Simulation summary

Formula, Symmetry, System, Functional, Result, observed
SnHf₂Se₆, P3̄1m, -, HSE06+D3, lattice constant a 6.530 angstrom; cell parameter along the c axis 6.401 angstrom; density ρ 6.670 g/cm^3; average distance from each atom to its closest neighbor 2.673 angstrom; mean interlayer spacing ⟨d⟩ 6.401 angstrom, -
GaIn₃SeS₃, Pm, -, r²SCAN, lattice constant a 4.816 angstrom; b-axis lattice constant 3.916 angstrom; cell parameter along the c axis 10.49 angstrom, -
NiMo₂Ti₃, P4/mmm, "Zr substitutional on Ti (ZrTi) (14-fold site), x_Zr = 8.33%", r²SCAN, lattice constant a 3.146 angstrom; cell parameter along the c axis 9.210 angstrom; mean dopant–neighbour distance over the 14 closest atoms 2.918 angstrom; change in cell volume per atom 1.612 %, -
orthorhombic Sr2Si, Pnma, -, r²SCAN, lattice constant a 8.134 angstrom; b-axis lattice constant 5.148 angstrom; cell parameter along the c axis 9.583 angstrom, "a = 8.13, b = 5.16, c = 9.54 Å (diffraction, on the paper's own axes)"
Cd₂Mg₂S₃Se, P3m1, "I substitutional on S (IS) (site 2 of 3), site fraction 1/12", r²SCAN, lattice constant a 4.191 angstrom; cell parameter along the c axis 13.62 angstrom; mean dopant–neighbour distance over the 4 closest atoms 2.980 angstrom; change in cell volume per atom 4.138 %, -
Zn₃MgTe₄, P3m1, -, HSE, lattice constant a 4.387 angstrom; cell parameter along the c axis 14.49 angstrom; density ρ 5.027 g/cm^3; average distance from each atom to its closest neighbor 2.678 angstrom; shortest interatomic distance 2.664 angstrom, -
NiRb₂Cl₅, I4mm, "S substitutional on Cl (SCl) (site 2 of 2), site fraction 1/20", HSE, lattice constant a 7.166 angstrom; cell parameter along the c axis 9.690 angstrom; mean dopant–nearest-neighbour distance 2.128 angstrom; change in cell volume per atom 0.514 %, -
CoIrScB₂, I4̄m2, -, r²SCAN, lattice constant a 3.624 angstrom; cell parameter along the c axis 8.559 angstrom, -
In₂CuLiS₄, I4̄, -, r²SCAN, lattice constant a 5.591 angstrom; cell parameter along the c axis 11.22 angstrom, -
Sr8AsP5, I-4, -, r²SCAN, lattice constant a 9.304 angstrom; cell parameter along the c axis 9.278 angstrom, -
9R-barium ruthenate, -, "Nb substitutional on Ru (NbRu) (site 1 of 2), site fraction 1/6", r²SCAN, lattice constant a 5.802 angstrom; cell parameter along the c axis 21.47 angstrom; mean dopant–neighbour distance over the 6 closest atoms 2.011 angstrom; change in cell volume per atom 1.391 %, -
Si₃Ge₂Sn, Cm, -, HSE, lattice constant a 13.36 angstrom; b-axis lattice constant 4.018 angstrom; cell parameter along the c axis 5.708 angstrom; density ρ 4.172 g/cm^3; average distance from each atom to its closest neighbor 2.418 angstrom; lattice parameter β (conventional cell) 115.2 degrees, -